Computed values

r2SCAN predicts that HfTiO4 (hafnium titanate) [No. 109] has an enthalpy of formation of -3.51 eV per atom. Experimentally, HfTiO4 (orthorhombic alpha-PbO2 type, disordered, Pbcn) has a formation enthalpy of -2034 kJ/mol (powder, 298 K, oxide-melt solution calorimetry with tabulated oxide enthalpies).